tetragonal Y4AsS3 in I4/mmm, tetragonal, on the lattice of Y4SbS3
functional: HSE06
density of states N(E) averaged over approximately E_F ± 0.2 eV: 0.362 states/eV per atom

tetragonal InB3Sb4 in P-4m2, tetragonal
functional: PBEsol
E_form: 0.42 eV atom⁻¹

monoclinic tellurium disulfide in C2, monoclinic
functional: HSE06+D3
calculated lowest direct bandgap: 2.763 eV

orthorhombic Zr2Se in Cmcm, orthorhombic
functional: HSE06
calculated VBM–CBM gap: 0.00 eV

rhombohedral KGeSb in R3m, rhombohedral
functional: r²SCAN50
calculated lowest direct bandgap: 2.657 eV

trigonal CsZnAlF6 in P312, trigonal
functional: LDA
mean atomic volume: 16.0 Å3/atom

CsRb2As in Fm-3m
functional: HSE06
mean atomic volume: 39.9 Å3/atom

Ba3STe2 in P-3m1
functional: LDA
Debye temperature from elastic wave velocities: 201.9 K

tetragonal Co2HfSi2 in I4/mmm, tetragonal, -2% biaxial strain in the (110) plane
functional: PET-OMat-S (machine-learned potential)
mean atomic volume: 13.0 Å3/atom

hexagonal Cr2CSn in P6_3/mmc, hexagonal
functional: HSE06
magnetic moment per atom: 1.50 μB per atom

rhombohedral NaMg2Cd2P3 in R-3m, rhombohedral
functional: r²SCAN0
mean atomic volume: 22.0 Å3/atom

Zr3NbN2 in Amm2
functional: PBEsol
mean atomic volume: 15.1 Å3/atom

tetragonal Ga2GeTe in I-42d, tetragonal, +2% biaxial strain in the (001) plane
functional: r²SCAN
perpendicular strain ε_⊥ along the (001) normal: -1.715 %

trigonal CaMg2P2 in P-3m1, trigonal
functional: PBEsol
mean electronic dielectric constant ε_∞: 8.172
orientation-averaged phonon thermal conductivity at 300 K: 7.566 W m-1 K-1
κ_ph(300 K) perpendicular to the c axis: 7.641 W m-1 K-1
c-axis component of the lattice thermal conductivity tensor at 300 K: 7.415 W m-1 K-1
average lattice thermal conductivity of the isotopically pure crystal at 300 K: 7.752 W m-1 K-1
static refractive index n(0) averaged over directions: 2.859

1T-stannic selenide in P-3m1, trigonal, +4.5% uniaxial strain along [11-20]
functional: r²SCAN+D3(BJ)
mean atomic volume: 26.7 Å3/atom
observed: unstrained SnSe2 (P-3m1): volume 25.74 Å³/atom (diffraction)

orthorhombic Ca2ThTeS3 in Amm2, orthorhombic
functional: PBEsol
E_form: -1.88 eV atom⁻¹

rhombohedral ordered In0.8Al0.2As0.8Sb0.2 in R3m, rhombohedral
functional: r²SCAN+rVV10+SOC
mean atomic volume: 28.2 Å3/atom

tetragonal Nb2RuAg in P4/mmm, tetragonal
functional: LDA
remark: without LO-TO splitting
highest optical phonon frequency at Γ: 257 cm⁻¹

tetragonal Y2IrAgC in P4/mmm, tetragonal
functional: r²SCAN
mass density: 8.401 g cm⁻³
avg. NN distance r_NN: 2.405 Å
unit-cell parameter a: 5.018 Å
c lattice constant: 3.845 Å
average Ag-site bond length (22 nearest neighbors): 3.612 Å

MoTe2 in Pnnm
functional: r²SCAN
density of states N(E) averaged over approximately E_F ± 0.2 eV: 0.298 states/eV per atom
Drude plasma energy ħω_p averaged over directions: 1.762 eV
directionally averaged resistivity–mean free path product: 70.66 10⁻¹⁶ Ω m²

In4NPSb2 in I-4
functional: PET-OMat-S (machine-learned potential)
E_form: -0.01 eV atom⁻¹

hexagonal Sc4GaC2Sb in P-6m2, hexagonal
functional: MACE-MPA-0 (machine-learned potential)
remark: without LO-TO splitting
highest optical phonon frequency at Γ: 442 cm⁻¹

tetragonal ordered Ba0.8Sr0.2O in I4/m, tetragonal
functional: MN15
calculated VBM–CBM gap: 4.95 eV

monoclinic GaBiIn2S6 in Cm, monoclinic
functional: rVV10
remark: doubtful: the cell and its end members may not have kept one structure
ΔE_mix vs. Cmc21 BiInS3 and Cmc21 GaInS3: 72.06 meV atom⁻¹

trigonal Ti3MoC2As2 in P3m1, trigonal
functional: rSCAN
density of states N(E) averaged over approximately E_F ± 0.2 eV: 0.236 states/eV per atom

tetragonal ordered LaHg0.75Zn0.25 in P4/mmm, tetragonal, at 8 GPa
functional: WC
density of states N(E) averaged over approximately E_F ± 0.2 eV: 0.897 states/eV per atom

rhombohedral Pt2Au3 in R-3m, rhombohedral, -1% biaxial strain in the (0001) plane
functional: LDA
calculated VBM–CBM gap: 0.00 eV

orthorhombic ordered Ba2In0.5Ga2.5Si in Imm2, orthorhombic
functional: r²SCAN
mean atomic volume: 28.9 Å3/atom

orthorhombic ordered Mg0.5Zn0.5O in Cmmm, orthorhombic, at 1.5 GPa
functional: HSE06
calculated VBM–CBM gap: 3.80 eV
observed: Mg0.5Zn0.5O (alloy, P63mc): band gap 4.5 eV (film)

monoclinic In2Hf2O7 in C2/m, monoclinic
functional: HSE06
mass density: 7.021 g cm⁻³
avg. NN distance r_NN: 1.982 Å
unit-cell parameter a: 6.729 Å
unit cell dimension b: 9.113 Å
c lattice constant: 5.474 Å
conventional unit cell angle β: 100.1 °

monoclinic ZnBiS2Cl in C2/m, monoclinic
functional: r²SCAN
remark: doubtful
conduction-band effective mass: 0.57 m₀

CaRhO6Br in P312
functional: PBEsol
E_form: -0.95 eV atom⁻¹